| formula | symmetry | system | experiment | method | remark | result |
|---|---|---|---|---|---|---|
| Hf8C4N | R-3m | interstitial As | - | r2SCAN meta-GGA | - | binding energy for single-As insertion 1.07 eV; volume change on inserting one As atom 22.6 Å^3; net spin moment change of the simulation cell after inserting one arsenic atom 0.00 μ_B |
| A15 V$_3$As (221) | - | - | - | r2SCAN meta-GGA | - | work function φ 3.96 eV |
| SrBi$_2$O$_4$ (strontium bismuth oxide) | C2/m, No. 12 | $\mathrm{Mo_{Bi}}$ | - | the study of a defect in HSE06 (with r²SCAN+rVV10's lattice and size correction) | - | donor level below the CBM (HSE06) 1.24 eV; HSE06 depth of the defect's deepest level from the nearer band edge 1.80 eV |
| CaLa$_2$Te$_4$ (calcium lanthanum telluride) | I$\bar{4}$2d, No. 122 | - | - | r²SCAN+rVV10 | - | K$_0$ 49 GPa |
| scheelite HfGeO$_4$ | - | compare: mixture | volume = 10.34 Å³/atom (diffraction) | DFT-LDA | - | LDA equilibrium volume 10.01 Å³ per atom; LDA-calculated formation enthalpy ΔH$_f$ at 0 K -2.960 eV per atom |
| ordered Sn$_{0.75}$Ge$_{0.25}$O$_2$ | Immm, No. 71 | - | - | HSE06 hybrid DFT | - | computed band gap 2.88 eV |
| intermetallic La$_2$IrCu$_3$ (10$\bar{1}$1) | R$\bar{3}$m, No. 166 | - | - | r2SCAN meta-GGA | - | specific surface energy 0.94 J/m² |
| B1 NdSb | - | - | - | r²SCAN+rVV10 | - | modulus of rigidity (G) 37 GPa; Young's modulus 93 GPa |
| Ba3LaS4 | P2/c | (111) surface | - | r²SCAN+rVV10 | - | work function φ 1.72 eV |
| MgHfO3 | R-3 | ion: O, by: vacancy, directions: 3 | - | r²SCAN (on a learned potential's structures, which DFT didn't relax again where its forces were small, with any size correction from that potential's own relaxations) | - | 3D percolation barrier for vacancy-mediated O migration 0.94 eV |
| AgCd2AlS4 | I-42m | - | - | r²SCANh | - | V/N 23.2 Å³ per atom |
| Ba$_3$La$_8$PtF$_{32}$ (barium lanthanum platinum fluoride) | P1, No. 1 | - | - | PBE0 | - | magnetization M 0.00 μB/atom |
| PdPt7 | Fm-3m | (110) surface | - | r2SCAN meta-GGA | - | specific surface energy 1.91 J/m² |
| Ag4TeS5 | I4/m | - | - | r²SCANh | - | computed band gap 0.00 eV |
| Ca4MgAl2Si3O14 | P1 | - | - | r2SCAN meta-GGA | - | magnetization M 0.00 μB/atom |
| intermetallic TiW$_8$ | I4/mmm, No. 139 | - | - | r2SCAN meta-GGA | - | E$_f$ -0.06 eV per atom |
| WMnB$_2$ (tungsten manganese boride) | Amm2, No. 38 | (111) facet | - | RPBE | - | E$_{ads}$(H) from RPBE -0.38 eV; E$_{ads}$(Cl) from RPBE -1.19 eV; RPBE adsorption energy difference E$_{ads}$(H) − E$_{ads}$(Cl) 0.81 eV |
| SnHgCu2Te4 | I-4 | (116) surface plane | - | r²SCAN+rVV10 | - | specific surface energy 0.49 J/m² |
| Hf$_2$BN | Cmcm, No. 63 | $\mathrm{Vac_{N}}^{0}$, N-rich | - | r2SCAN meta-GGA | - | E$_f$ 3.63 eV |
| Hf$_3$Te$_2$ (hafnium telluride) | I4/mmm, No. 139 | - | - | optB86b-vdW | - | V/N 24.5 Å³ per atom |
| Zn$_2$BeO$_3$ (zinc beryllium oxide) | Cmc2$_1$, No. 36 | - | - | G0W0 with spin-orbit coupling | - | computed band gap 4.68 eV |
| Cu$_2$MgInSe$_4$ (copper magnesium indium selenide) | I$\bar{4}$, No. 82 | - | - | r2SCAN meta-GGA | - | ρ$_{calc}$ 5.07 g/cm3; decomposition energy (negative if stable) 39 meV/atom; atomisation energy per atom 3.42 eV per atom; D(E$_F$) 0.61 per eV per atom |
| Sm$_2$MnRhO$_6$ (samarium manganese rhodium oxide) | P$\bar{1}$, No. 2 | - | - | HSE06 hybrid DFT | 4f moments left out | maximum magnetic moment on an individual atom 3.28 μ_B; saturation magnetisation μ_0M_s 0.00 T; energy of the lowest non-ferromagnetic order relative to the ferromagnetic state -3 meV per magnetic atom |
| Ca$_3$Ga$_3$N$_5$ (calcium gallium nitride) | P$\bar{1}$, No. 2 | (100) facet | - | r2SCAN meta-GGA | - | specific surface energy 1.15 J/m² |